First-principles data

Compound & Symmetry & System & Functional & Remark & Result & lab value \\
\hline
tetragonal HfO$_{2}$ & - & +2.25% biaxial strain in the (001) plane & DFT (PBEsol) & - & calculated band gap 4.17 eV & unstrained HfO2 (monoclinic, P21/c): band gap 5.7 eV \\
Hf$_{2}$PbBaO$_{6}$ & Amm2, no. 38 & - & DFT (PBE) & doubtful & mean distance to the nearest neighbour 2.189 Å; lattice constant a 8.387 Å; lattice constant b 5.921 Å; lattice constant c 5.982 Å; mean distance from the Hf site to its 6 nearest neighbours 2.105 Å & - \\
GaIn$_{3}$P$_{4}$ & R3m, no. 160 & - & HSE06 hybrid DFT & - & calculated band gap 1.18 eV & In0.75Ga0.25P (P63mc): band gap 1.6 eV (nanostructure, 10 K, photoluminescence assigned to band-to-band emission) \\
GeTaCSn & Pmm2, no. 25 & - & DFT (PBE) & - & density 7.992 g/cm³; mean distance to the nearest neighbour 2.255 Å; lattice constant a 3.313 Å; lattice constant b 3.744 Å; lattice constant c 6.436 Å; mean distance from the Ta site to its 2 nearest neighbours 2.079 Å & - \\
1T-HfS$_{2}$ & P$\bar{3}$m1, no. 164 & +0.75% shear strain between [1-100] and [0001] & DFT-LDA & - & energy relative to the unstrained cell 0.043 meV/atom; shear stress 0.094 GPa & - \\
FeMn$_{3}$Ge$_{4}$ & R3, no. 146 & at 6 GPa & LAK & - & density of states within about 0.2 eV of the Fermi level 0.410 states/eV per atom; spin polarisation near the Fermi level -8.28 %; largest spin moment on one atom 2.763 μB & - \\
YbNaTe$_{2}$ & R$\bar{3}$m, no. 166 & - & DFT (PBEsol) & - & static dielectric constant 15.5 & - \\
Mo2S3Se & Pmn21 & +1.5% biaxial strain in the (010) plane & HSE06@PBE & - & calculated band gap 1.05 eV & Mo2S3Se (alloy, P63/mmc): optical gap 1.79 eV (1 layer, photoluminescence) \\
alpha-BeCl$_{2}$ & - & -2% biaxial strain in the (100) plane & HSE06 hybrid DFT & - & calculated band gap 7.86 eV & - \\
cubic ZrO$_{2}$ & - & - & DFT (PBEsol) & doubtful & bulk modulus 255 GPa & ZrO2 (cubic, Fm-3m): bulk modulus 239 GPa (film, nanostructure, nanocrystalline, 5-10 nm grains, stabilizer-free, derived from indentation, nanoindentation) \\
Ga3Sc2AlPN5 & P3 & +3% biaxial strain in the (11-20) plane & DFT (PBEsol) & - & lattice constant c 5.488 Å; density 4.305 g/cm³; mean distance to the nearest neighbour 2.006 Å; shortest distance from P to its first shell of neighbours 2.352 Å; longest distance from P to its first shell of neighbours 2.775 Å; strain normal to the (11-20) plane -2.355 % & - \\
NbKSe$_{3}$ & R3m, no. 160 & - & DFT (PBEsol) & - & volume 26.5 Å³ per atom & - \\
SnSiO$_{4}$ & C2/m, no. 12 & - & rigid-ion Morse (force field) & - & volume 10.2 Å³ per atom & - \\
TiLi$_{4}$O$_{4}$ & Cmcm, no. 63 & -0.5% uniaxial strain along [001] & DFT (PBE) & - & energy relative to the unstrained cell 0.109 meV/atom; uniaxial stress, positive in tension -0.644 GPa & - \\
TaTi$_{2}$HfO$_{8}$ & Cmmm, no. 65 & - & DFT (PBEsol) & - & density 7.166 g/cm³; mean distance to the nearest neighbour 1.991 Å; lattice constant a 6.623 Å; lattice constant b 6.666 Å; lattice constant c 6.121 Å; mean distance from the Ta site to its 6 nearest neighbours 1.992 Å & - \\
Ta2AlGe & Immm & - & PW91 & - & calculated band gap 0.00 eV & - \\
PbSiO$_{3}$ & Pm$\bar{3}$m, no. 221 & on the lattice of PbGeO3 & PET-OMAD-S (machine-learned potential) & without LO-TO splitting & highest zone-center phonon 436 cm⁻¹ & - \\
NbWTa$_{2}$Se$_{8}$ & P3m1, no. 156 & - & PBE+D3(BJ) & - & density 8.388 g/cm³; mean distance to the nearest neighbour 2.579 Å; lattice constant a 3.382 Å; lattice constant c 25.38 Å; mean distance from the Nb site to its 6 nearest neighbours 2.586 Å & - \\
alpha-quartz SiO2 & P3221 & - & DFT (PBEsol) & without LO-TO splitting & highest zone-center phonon 1140 cm⁻¹ & highest zone-centre phonon 1157 cm⁻¹ (1.5 K, infrared reflectivity fit) \\
Zn$_{3}$Rh$_{3}$Hf$_{2}$ & P4mm, no. 99 & - & PET-OMAD-S (machine-learned potential) & - & formation energy -0.55 eV per atom & - \\
Ge$_{2}$NPO & Cc, no. 9 & - & DFT (PBEsol) & - & electron effective mass 0.27 electron masses & - \\
RuSr$_{2}$GeO$_{6}$ & I4/m, no. 87 & - & DFT (PBEsol) & - & magnetic moment 0.20 μB per atom & - \\
TaLi$_{2}$SbO$_{6}$ & R3, no. 146 & +1.2% biaxial strain in the (11-20) plane & DFT (PBEsol) & - & lattice constant a 5.179 Å; lattice constant c 13.85 Å; density 6.449 g/cm³; mean distance to the nearest neighbour 1.973 Å; shortest distance from O to its first shell of neighbours 1.956 Å; longest distance from O to its first shell of neighbours 2.043 Å & - \\
CaF2-type CoSi$_{2}$ & - & +1.5% biaxial strain in the (001) plane & DFT (PBE) & without LO-TO splitting & highest zone-center phonon 341 cm⁻¹ & - \\